Simulation summary

crystal	space group	method	calculated electronic band gap [eV]	experimental value
CuNi5Sb2	I4/mmm	PBEsol	0.0	-
Sr2ScO3F	P4/nmm	CAM-B3LYP	8.2	Sr2ScO3F (K2MgF4-type layered perovskite, I4/mmm): band gap = 5.38 eV (powder, diffuse reflectance spectroscopy)